Computed values

When BeH2 (Ibam) is measured, the volume is 8.09 Å³/atom (diffraction). DFT-PBEsol gives beryllium hydride (I-42d, tetragonal) a cell volume per atom of 7.6 Å^3/atom.

MACE-MPA-0 (machine-learned potential) predicts that CdAg2GeSe2Te2 (Fmm2, orthorhombic) has a cell volume per atom of 30.4 Å^3/atom.

DFT-PBEsol predicts that AlScYN3 (P3m1, trigonal) (uniaxial strain ∥ [0001]: +1%) has a cell volume per atom of 11.3 Å^3/atom.

Experiment gives unstrained Cu2ZnSnSe4 (I-42m) a volume of 22.93 Å³/atom (diffraction). PBEsol+U gives stannite-type CZTSe (uniaxial strain ∥ [110]: -1.6%) a cell volume per atom of 22.4 Å^3/atom.

DFT-r2SCAN gives Nb5Mo (P4/mmm) a cell volume per atom of 17.5 Å^3/atom.

DFT (LDA) predicts that magnesium germanium phosphide (I-42d, tetragonal) has a cell volume per atom of 21.5 Å^3/atom.

In the lab, BaTeF6 (Fdd2) shows a volume of 16.11 Å³/atom (diffraction). DFT-r2SCAN gives BaTeF6 (C2/m, monoclinic) a cell volume per atom of 25.4 Å^3/atom.

MACE-MPA-0 (machine-learned potential) gives strontium hafnate (Cmcm, orthorhombic) a cell volume per atom of 13.7 Å^3/atom.

DFT-r2SCAN predicts that ScLiC (F-43m, cubic) (uniaxial strain ∥ [111]: +2%) has a cell volume per atom of 12.6 Å^3/atom.

rVV10 gives InSbSe3 (Cm, monoclinic) a cell volume per atom of 27.3 Å^3/atom.

In the lab, AlSb (F-43m) shows a volume of 28.86 Å³/atom (diffraction). DFT-r2SCAN predicts that aluminum antimonide (P42/mnm, tetragonal) has a cell volume per atom of 31.0 Å^3/atom.

DFT-PBEsol predicts that CaZnW2O8 (I-4) has a cell volume per atom of 11.7 Å^3/atom.